When GaO(NH2) (P2) is calculated with r²SCAN+rVV10, the volume is 8.4 Å³/atom.
When AlZnCo2 (Fm-3m) is calculated with DFT-r2SCAN, the volume is 11.5 Å³/atom.
When Mn5Y6CaO18 (P2_1) is calculated with r²SCAN+U, the volume is 11.6 Å³/atom.
We ran DFT-r2SCAN on nickel digermanide (Fm-3m) and found that its volume is 15.3 Å³/atom.
When NaPd2 (Fd-3m) is calculated with DFT-r2SCAN, the volume is 17.7 Å³/atom.
When PtBa4O6 (R-3c) is calculated with DFT-r2SCAN, the volume is 17.5 Å³/atom. Measurements on it find a volume of 17.26 Å³/atom (diffraction).
We ran r²SCAN+rVV10 on Bi5GdGe6Te15 (P31m) and found that its volume is 31.2 Å³/atom.
We ran HSE06+D3 on ScGaAl2S6 (R3m) and found that its volume is 19.5 Å³/atom.
When Sn14Ti4RhBiO40 (P-1) is calculated with r²SCANh, the volume is 11.6 Å³/atom.
We ran r²SCAN+D4 on TaSc2S6 (P-31m) and found that its volume is 21.3 Å³/atom.
We ran r²SCAN+rVV10 on Sn4Pb3HgCa12As6Se10 (P-3m1) and found that its volume is 26.5 Å³/atom.
We ran DFT-HSE06 on MgZnSnIrSbO8 (P21) and found that its volume is 11.8 Å³/atom.
When pseudobrookite-type TiSc2O5 is calculated with DFT-HSE06, the volume is 12.4 Å³/atom.
When SnPbSe2 (Amm2) is calculated with vdW-DF3-opt2, the volume is 27.5 Å³/atom.
We ran r²SCAN+rVV10 on PtCs2Ge2 (P-1) and found that its volume is 31.9 Å³/atom.
We ran B3LYP on Sn15AcLaBa15O48 (P1) (nonmagnetic calculation) and found that its volume is 14.9 Å³/atom.
When Hg8MoP15 (Cm) is calculated with r²SCAN+rVV10, the volume is 21.4 Å³/atom.
When Bi3SbS6 (Pmc2_1) is calculated with r²SCAN+rVV10, the volume is 25.0 Å³/atom.
We ran DFT-r2SCAN on B2 cobalt aluminide (Pm-3m) (nonmagnetic calculation) and found that its volume is 11.2 Å³/atom.
When Eu2Sr2Te3 (R-3m) is calculated with r²SCAN+rVV10, the volume is 38.4 Å³/atom.
When Al4Co5Fe (P4/mmm) is calculated with DFT-r2SCAN, the volume is 11.4 Å³/atom.
We ran DFT-r2SCAN on Ti2RbN3 (P-3m1) and found that its volume is 12.3 Å³/atom.
We ran DFT-r2SCAN on LaAg2AlS4 (I222) and found that its volume is 21.6 Å³/atom.
We ran HSEsol on magnesium selenide (P6_3/mmc) and found that its volume is 24.1 Å³/atom.
When InMgY3CaSe8 (Pmn2_1) is calculated with r²SCAN+rVV10, the volume is 28.5 Å³/atom.
We ran DFT-r2SCAN on LiSiB (P6_3mc) and found that its volume is 10.3 Å³/atom.
When Pd2BaSi2 (P4/nmm) is calculated with DFT-r2SCAN, the volume is 21.0 Å³/atom.
When BiSc2Sb (R-3m) is calculated with DFT-r2SCAN, the volume is 26.3 Å³/atom.
When Na2Zr7N10 (C2/m) is calculated with DFT-r2SCAN, the volume is 13.5 Å³/atom.
We ran r²SCANh on Y6Ge2RuS14 (P3) and found that its volume is 21.0 Å³/atom.
We ran DFT-r2SCAN on Mo3Ta3N4 (P4mm) and found that its volume is 11.6 Å³/atom.
When WSc2O6 (P4_2/mnm) is calculated with DFT-r2SCAN, the volume is 11.7 Å³/atom.